Computed values

With PET-OMat-S (machine-learned potential), we obtain for D03 trimanganese silicide (under uniaxial strain of -1.2% in the [001] direction) an average volume per atom of 11 Å³ per atom. In experiments on unstrained Mn3Si (Fm-3m), the volume is 11.71 Å³/atom (diffraction).

With optB88-vdW, we obtain for In2Ba in No. 191 an average volume per atom of 36 Å³ per atom.

With r2SCAN, we obtain for Rb3KCl4F4 in No. 38 an average volume per atom of 24 Å³ per atom.

With HSE06, we obtain for ZnHf2N in No. 194 (at 6 GPa) an average volume per atom of 15 Å³ per atom.

Calculations on InAuRa2O4 in No. 123 with PBEsol yield an average volume per atom of 19 Å³ per atom.

With r2SCAN, we obtain for Co4Y4SiGe3 in No. 107 an average volume per atom of 18 Å³ per atom.

Calculations on Cu2NiMn in No. 139 with r2SCAN yield an average volume per atom of 12 Å³ per atom.

Calculations on Cd3ZnSTe3 in R3m (-3% biaxial strain in the (11-20) plane) with PET-OMat-S+D3(BJ) (machine-learned potential) yield an average volume per atom of 30 Å³ per atom.

Calculations on Rb2KTcO4 in I-4 with r²SCAN+D3(BJ) yield an average volume per atom of 20 Å³ per atom.

With PBEsol, we obtain for Al2PSb in No. 160 (at 1 GPa) an average volume per atom of 24 Å³ per atom.

With r2SCAN, we obtain for CsCl-type AgLa in No. 221 an average volume per atom of 28 Å³ per atom. As measured, it has a volume of 26.58 Å³/atom (diffraction).

With r2SCAN, we obtain for InAlMgSe4 in No. 74 an average volume per atom of 24 Å³ per atom.